DFT results

ZnCd3S4 [#9], neutral missing S atom (site 2 of 4), 32-atom cell by r²SCAN → calculated widest gap near the Fermi level 2.077 eV, calculated gap between filled and empty levels 2.077 eV
Ti3HfO8 [#8] by evGW0@r2SCAN → calculated widest gap near the Fermi level 4.446 eV, calculated gap between filled and empty levels 4.446 eV
Zn2RbBO3Br2 [#155], neutral missing Br atom, 36-atom cell by HSE06 → calculated widest gap near the Fermi level 3.237 eV, calculated gap between filled and empty levels 1.319 eV, net spin moment of the cell 1 μB, largest spin moment on one atom 0.118 μB [measured: undoped Zn2RbBO3Br2 (R32): optical gap = 5.79 eV (UV absorption edge)]
ZnCd2S3 [#31] by r2SCAN+rVV10 → calculated widest gap near the Fermi level 1.713 eV, calculated gap between filled and empty levels 1.713 eV
chalcopyrite copper indium sulfide, Ge atom occupying a S lattice site, 1 in 16 by HISS → calculated widest gap near the Fermi level 0.582 eV, calculated gap between filled and empty levels 0.582 eV [measured: undoped CuInS2 (chalcopyrite, I-42d): band gap = 1.5 eV (298 K)]
YLuO3 [Cm], Zr substituting for Lu (site 2 of 3), 1 in 6 by DD-r2SCANH → calculated widest gap near the Fermi level 4.391 eV, calculated gap between filled and empty levels 2.200 eV, net spin moment of the cell 1 μB, largest spin moment on one atom 0.431 μB
Mg2Pb3S3Se2 [Cm] by optB86b-vdW → calculated widest gap near the Fermi level 0.597 eV, calculated gap between filled and empty levels 0.597 eV
Sn2Ge2SSe7 [#6] by r2SCAN+D3(BJ) → calculated widest gap near the Fermi level 0.339 eV, calculated gap between filled and empty levels 0.339 eV
InAlP2 [Aem2], neutral Al interstitial, 32-atom cell by MS-PBEl → calculated widest gap near the Fermi level 0.896 eV, calculated gap between filled and empty levels 0.000 eV [measured: In0.5Al0.5P (zincblende random alloy, F-43m): smallest direct gap = 2.6 eV (film, low-temperature optical absorption)]
NaCl-type magnesium selenide by GW (G0W0 from HSE06) → calculated widest gap near the Fermi level 2.965 eV, calculated gap between filled and empty levels 2.965 eV [measured: MgSe (zinc blende, F-43m): band gap = 4.05 eV (300 K)]
AgNCO [#63], Cr atom occupying an Ag lattice site, 25% Cr by DD-r2SCANH (remark: doubtful: the moment doesn't fit the electron count, so bands are partly filled on this k-mesh) → calculated widest gap near the Fermi level 1.817 eV, calculated gap between filled and empty levels 0.000 eV, net spin moment of the cell 3.833 μB, largest spin moment on one atom 3.380 μB [measured: undoped AgNCO (Cmcm): optical gap = 4.0 eV (optical)]
hexagonal magnesium boron nitride, Ge atom occupying a B lattice site, 1 in 8 by GGA-PBEsol (remark: doubtful) → calculated widest gap near the Fermi level 0.631 eV
In3AlP3As [R3m] by HSE06 → calculated widest gap near the Fermi level 1.400 eV, calculated gap between filled and empty levels 1.400 eV
AlGa4In3N8 [#160], Pb atom occupying an In lattice site (site 2 of 3), 1 in 9 by HSE06 (remark: doubtful) → calculated widest gap near the Fermi level 0.592 eV, net spin moment of the cell 0.500 μB, largest spin moment on one atom 0.154 μB
Mg5CaSe6 [#12] by optB88-vdW → calculated widest gap near the Fermi level 2.199 eV, calculated gap between filled and empty levels 2.199 eV
K2PbSn2Se4 [C2/m], Ge substituting for Sn, 1 in 12 by PBE0 → calculated widest gap near the Fermi level 1.720 eV, calculated gap between filled and empty levels 1.720 eV
Al2Ga3In3P8 [#6], neutral missing P atom (site 5 of 8), 32-atom cell by DSH → calculated widest gap near the Fermi level 0.523 eV, calculated gap between filled and empty levels 0.000 eV
GaBi3O6 [#14], S atom occupying an O lattice site (site 2 of 3), 1 in 24 by DSH → calculated widest gap near the Fermi level 3.225 eV, calculated gap between filled and empty levels 3.225 eV
scheelite-type yttrium orthovanadate [#88], Ti atom occupying a vanadium lattice site, 1 in 4 by B3LYP (remark: doubtful: the run may have ended in a false, metastable or unconverged electronic or spin state) → calculated widest gap near the Fermi level 3.803 eV, calculated gap between filled and empty levels 0.000 eV, net spin moment of the cell 0.250 μB, largest spin moment on one atom 0.046 μB [measured: undoped YVO4 (I41/amd): band gap = 3.8 eV]
SnCsFBr2 [#2], neutral missing Br atom (site 1 of 2), 30-atom cell by GGA-PBEsol (remark: doubtful: it relaxed to a cell whose proportions differ from the given one's by over 8%) → calculated widest gap near the Fermi level 1.632 eV, calculated gap between filled and empty levels 0.343 eV
RbNaIrF6 [P312], neutral H interstitial, 27-atom cell by HSE06 → calculated widest gap near the Fermi level 2.556 eV, calculated gap between filled and empty levels 0.078 eV, net spin moment of the cell 2 μB, largest spin moment on one atom 0.635 μB
monoclinic ZrO2 [P21/c], W substituting for Zr, 1 in 8 by r²SCAN → calculated widest gap near the Fermi level 2.537 eV, calculated gap between filled and empty levels 1.208 eV [measured: undoped ZrO2 (P21/c): band gap = 5.5 eV]
Al3PAs2 [P63mc], Si substituting for As (site 1 of 2), 1 in 16 by HSE06 → calculated widest gap near the Fermi level 1.825 eV, calculated gap between filled and empty levels 0.000 eV
Ag3AsS4 (silver thioarsenate) [#31], Bi atom occupying an Ag lattice site (site 1 of 2), 1 in 12 by HSE06 → calculated widest gap near the Fermi level 1.861 eV, calculated gap between filled and empty levels 1.861 eV
Zn3Cd5S3Se5 [#156], P atom occupying a S lattice site (site 1 of 3), 1 in 9 by r²SCAN → calculated widest gap near the Fermi level 1.048 eV, calculated gap between filled and empty levels 0.000 eV
delafossite copper gallium oxide by HSE06 → calculated widest gap near the Fermi level 2.442 eV, calculated gap between filled and empty levels 2.442 eV [measured: band gap = 2.55 eV (powder, optical absorption)]
Rb2SeBr4 [#139], I atom occupying a Br lattice site, 1 in 16 by B3PW91 → calculated widest gap near the Fermi level 3.304 eV, calculated gap between filled and empty levels 3.304 eV
Zn3Cd2S3Se2 [#8], neutral missing S atom (next to 1 Cd and 3 Zn), 30-atom cell by HSE06 → calculated widest gap near the Fermi level 1.946 eV, calculated gap between filled and empty levels 1.946 eV
MnCaCs2F6 [#225] by r²SCAN → calculated widest gap near the Fermi level 4.229 eV, calculated gap between filled and empty levels 4.229 eV
CdTlF2Cl [#99] by GLLB-SC → calculated widest gap near the Fermi level 4.002 eV, calculated gap between filled and empty levels 4.002 eV
15R-silicon carbide [#160], Ag atom occupying a Si lattice site (site 2 of 5), 1 in 20 by HSE06 → calculated widest gap near the Fermi level 0.867 eV, calculated gap between filled and empty levels 0.000 eV [measured: undoped SiC (15R, R3m): band gap = 2.9 eV (indirect)]
CaAl4O7 (calcium dialuminate) [#15], Ba atom occupying a Ca lattice site, 1 in 4 by HSEsol → calculated widest gap near the Fermi level 5.659 eV, calculated gap between filled and empty levels 5.659 eV